Simulation summary

ScSb₃Te₆ [R-3m] was studied in r²SCAN with independent particles and HSE06's gap, at long wavelengths, where its independent-particle birefringence Δn in the long-wavelength limit equals 0.316 and its long-wavelength refractive index (IPA) equals 5.01.
Within r²SCAN with independent particles and HSE06's gap, at long wavelengths, Li₅AsS₄Br₂ [Amm2] is found to have an independent-particle birefringence Δn in the long-wavelength limit of 0.055 and a long-wavelength refractive index (IPA) of 2.03.
ordered Mg₀.₅Zn₀.₅S [Pna2₁] was studied in r²SCAN with independent particles and HSE06's gap, at long wavelengths, where its independent-particle birefringence Δn in the long-wavelength limit equals 0.011 and its long-wavelength refractive index (IPA) equals 2.12.
CsAlS₂ [C2/c] was studied in r²SCAN+rVV10 with independent particles and HSE06's gap, at long wavelengths, where its independent-particle birefringence Δn in the long-wavelength limit equals 0.059 and its long-wavelength refractive index (IPA) equals 1.91.
Cs₂Mg₂Te₃ [C2/m] was studied in r²SCAN+rVV10 with independent particles and HSE06's gap, at long wavelengths, where its independent-particle birefringence Δn in the long-wavelength limit equals 0.014 and its long-wavelength refractive index (IPA) equals 2.15.
Within r²SCAN with independent particles and HSE06's gap, at long wavelengths, SrYScTe₄ [P2/m] is found to have an independent-particle birefringence Δn in the long-wavelength limit of 0.269 and a long-wavelength refractive index (IPA) of 2.76.
ScGaO₃ [C2/m] was studied in r²SCAN with independent particles and HSE06's gap, at long wavelengths, where its independent-particle birefringence Δn in the long-wavelength limit equals 0.066 and its long-wavelength refractive index (IPA) equals 1.89.
Within r²SCAN with independent particles and HSE06's gap, at long wavelengths, Ca₃In₂O₆ [Pbam] is found to have an independent-particle birefringence Δn in the long-wavelength limit of 0.041 and a long-wavelength refractive index (IPA) of 1.93.
As measured, BiOF (zavaritskite, P4/nmm) has a refractive index of 2.213 (at 589 nm). Within r²SCAN with independent particles and HSE06's gap, at long wavelengths, bismuthyl fluoride [Pbcm] is found to have an independent-particle birefringence Δn in the long-wavelength limit of 0.092 and a long-wavelength refractive index (IPA) of 2.11.
Y₂Hf₂O₅Se₂ [I4/mmm] was studied in r²SCAN with independent particles and HSE06's gap, at long wavelengths, where its independent-particle birefringence Δn in the long-wavelength limit equals 0.005 and its long-wavelength refractive index (IPA) equals 2.28.
In the lab, KYW2O8 (C2/c) shows a refractive index of 2.053 (at 1060 nm, greatest principal value, Sellmeier fit to minimum-deviation measurements). KYW2O8 [C2/m] was studied in r²SCAN with independent particles and HSE06's gap, at long wavelengths, where its independent-particle birefringence Δn in the long-wavelength limit equals 0.017 and its long-wavelength refractive index (IPA) equals 2.03.
Within an independent-particle absorption spectrum (r²SCAN, shifted to HSE06's gap), ordered Mg₀.₅Hg₀.₅Se [Pmn2₁] is found to have an independent-particle birefringence Δn in the long-wavelength limit of 0.062, a polarization-dependent absorption edge shift of 0.24 eV, a long-wavelength refractive index (IPA) of 2.55, a high-frequency dielectric constant ε∞ in the independent-particle approximation of 6.50 and a calculated absorption onset offset E_onset − Eg of 0.13 eV.